According to GGA-PBEsol, rock-salt BiY in Fm-3m has a mean atomic volume of 30.3 Å³ per atom.
At the MS2 level, zinc-blende TiC shows a mean atomic volume of 13.1 Å³ per atom. Experiment gives TiC (Fm-3m) a volume of 10.13 Å³/atom (diffraction).
At the r²SCAN level, Mg4TiSnO8 in P2/m shows a mean atomic volume of 10.6 Å³ per atom.
According to LDA, Al<sub>3</sub>In<sub>3</sub>PAs<sub>5</sub> in P3m1 (+3% biaxial strain in the (0001) plane) has a mean atomic volume of 25.5 Å³ per atom.
According to PBE+D3(BJ), ScHS<sub>2</sub> in Cmc2<sub>1</sub> (+1.5% biaxial strain in the (010) plane) has a mean atomic volume of 19.1 Å³ per atom.
At the PET-OMat-S (machine-learned potential) level, cubic TiBaO<sub>3</sub> (+2.4% biaxial strain in the (111) plane) shows a mean atomic volume of 13.6 Å³ per atom. As measured, unstrained TiBaO3 (Pm-3m) has a volume of 13.61 Å³/atom (diffraction).
According to MACE-MPA-0 (machine-learned potential), CuAu-ordered GaP<sub>0.5</sub>As<sub>0.5</sub> has a mean atomic volume of 22.2 Å³ per atom.
At the MACE-MPA-0 (machine-learned potential) level, NiCoFeMn in P2/m (-0.75% biaxial strain in the (001) plane) shows a mean atomic volume of 11.1 Å³ per atom.
At the r²SCAN level, Ni<sub>2</sub>LaCaS<sub>6</sub> in Fm-3m shows a mean atomic volume of 18.6 Å³ per atom.
According to GGA-PBEsol, Co<sub>2</sub>MoTiSi<sub>2</sub> in Pmc2<sub>1</sub> has a mean atomic volume of 12.4 Å³ per atom.
At the PET-OMAD-S (machine-learned potential) level, Sn<sub>4</sub>Ge<sub>7</sub>Si in P3m1 shows a mean atomic volume of 26.3 Å³ per atom.
At the rev-vdW-DF2 level, Ru2Cl5Br in Amm2 (+1.5% biaxial strain in the (001) plane) shows a mean atomic volume of 23.4 Å³ per atom.
At the MACE-MPA-0 (machine-learned potential) level, PbSiGe2 in P3m1 (-1% biaxial strain in the (11-20) plane) shows a mean atomic volume of 26.3 Å³ per atom.
At the GGA-PBEsol level, Al<sub>2</sub>GaInN<sub>4</sub> in Cm (+2% biaxial strain in the (001) plane) shows a mean atomic volume of 12.2 Å³ per atom.
At the AM05 level, CsCl-type AuMg (at 15 GPa) shows a mean atomic volume of 15.4 Å³ per atom. Measurements on AuMg (Pm-3m) at ambient pressure find a volume of 17.31 Å³/atom (diffraction).
At the PET-MAD-S 1.6 (machine-learned potential) level, orthorhombic MgLiN (-3% biaxial strain in the (100) plane) shows a mean atomic volume of 9.8 Å³ per atom.
According to r²SCAN, Si<sub>5</sub>CGe<sub>4</sub> in R3m (+1% uniaxial strain along [1-100]) has a mean atomic volume of 19.3 Å³ per atom.
According to MACE-MPA-0 (machine-learned potential), Ta2S5 in Pbam has a mean atomic volume of 25.3 Å³ per atom.
According to GGA-PBE, rock-salt PbS (+0.75% biaxial strain in the (001) plane) has a mean atomic volume of 27.4 Å³ per atom. Measurements on unstrained PbS (Fm-3m) find a volume of 25.86 Å³/atom (120 K, diffraction).
According to optB88-vdW, Pt2SSeTe2 in Pm (+2% biaxial strain in the (001) plane) has a mean atomic volume of 23.9 Å³ per atom.
According to GGA-PBE, SrPbZr2O6 in Pmm2 has a mean atomic volume of 14.8 Å³ per atom.
According to GGA-PBEsol, cubic MnCsF<sub>3</sub> has a mean atomic volume of 15.8 Å³ per atom.
According to GGA-PBE, SiO<sub>2</sub> in Pna2<sub>1</sub> has a mean atomic volume of 15.5 Å³ per atom. Experiment gives SiO2 (P3221) a volume of 12.56 Å³/atom (diffraction).
According to r²SCAN, Zn<sub>2</sub>CdO<sub>3</sub> in P6<sub>3</sub>mc has a mean atomic volume of 13.2 Å³ per atom.
At the GGA-PBEsol level, CrMnC<sub>2</sub> in Amm2 shows a mean atomic volume of 7.7 Å³ per atom.
At the PET-OMat-S (machine-learned potential) level, Co<sub>3</sub>Ni<sub>3</sub>W<sub>2</sub> in Amm2 shows a mean atomic volume of 11.7 Å³ per atom.
According to PET-OMat-S (machine-learned potential), ordered Ta<sub>0.5</sub>Nb<sub>0.5</sub> in P2<sub>1</sub>/m has a mean atomic volume of 18.3 Å³ per atom.
According to PBE+D3(BJ), ordered Al<sub>0.75</sub>Ga<sub>0.25</sub>As in P-43m (-1.5% biaxial strain in the (111) plane) has a mean atomic volume of 22.3 Å³ per atom.
According to GGA-PBEsol, RuNi in P4/mmm has a mean atomic volume of 11.9 Å³ per atom.
At the LDA level, AuYS<sub>2</sub>O<sub>8</sub> in Amm2 (at 10 GPa) shows a mean atomic volume of 11.1 Å³ per atom.
According to PBE+D3(BJ), Mo<sub>3</sub>WSe<sub>3</sub>Te<sub>5</sub> in Pm (+1.5% biaxial strain in the (001) plane) has a mean atomic volume of 23.0 Å³ per atom.
According to PET-OMat-S (machine-learned potential), TiGeC<sub>2</sub> in P6<sub>3</sub>mc has a mean atomic volume of 12.9 Å³ per atom.